Calculated properties

In experiments on Hf3N4 (I-43d), the volume is 10.75 Å³/atom (diffraction). At the BLYP level, Th3P4-type Hf3N4 shows a V/N of 11.5 A^3/atom.

In experiments on Ir2Lu (Fd-3m), the volume is 17.25 Å³/atom (diffraction). According to r2SCAN+D3, C15 Ir2Lu has a V/N of 17.1 A^3/atom.